First-principles data

| formula | space group | case | theory | result | experimental value |
|---|---|---|---|---|---|
| RuIr | P-6m2, #187 | (0001) in-plane biaxial strain of -3.6%, no out-of-plane cell relaxation | CHGNet 0.3.0 (machine-learned potential) | lowest optical phonon frequency at Γ (imaginary shown as negative) 103.5 1/cm | - |
| α-quartz GeO2 | P3221 | +1% biaxial strain in the (0001) plane | GGA-PBEsol | lowest optical phonon frequency at Γ (imaginary shown as negative) 112.1 1/cm; one-third of the trace of the high-frequency dielectric tensor 3.146; n_avg (long-wavelength limit, mean over directions) 1.774; signed birefringence (nε − nω) 0.027 | unstrained GeO2 (P42/mnm): electronic permittivity 4.1 (in the basal plane); unstrained GeO2 (hexagonal, P3121): size of the birefringence 0.04; unstrained GeO2 (quartz, P3121): refractive index 1.735 |
| ZrAu2 | I4/mmm, #139 | - | r²SCAN | lowest optical phonon frequency at Γ (imaginary shown as negative) 99.32 1/cm | - |
| Pd2InP | Pmn21 | - | PET-OMAD-S (machine-learned potential) | lowest optical phonon frequency at Γ (imaginary shown as negative) 75.76 1/cm | - |
| CuIn2GeO6 | P-6m2, #187 | - | MACE-MPA-0 (machine-learned potential) | lowest optical phonon frequency at Γ (imaginary shown as negative) 68.48 1/cm | - |
| GeSb2Se2Te2 | - | 2D form, uniaxial ε = +1.5% along the shortest lattice translation | DFT-LDA | lowest optical phonon frequency at Γ (imaginary shown as negative) 36.70 1/cm | - |
| PdP2 (palladium diphosphide) | C2/c, #15 | ε_biax = +1.5% in the (001) plane | PET-OMat-S (machine-learned potential) | lowest optical phonon frequency at Γ (imaginary shown as negative) 128.4 1/cm | - |
| beta-tin silicon | I4_1/amd, #141 | uniaxial [110] strain of +1.5% | GGA-PBEsol | lowest optical phonon frequency at Γ (imaginary shown as negative) 122.3 1/cm | - |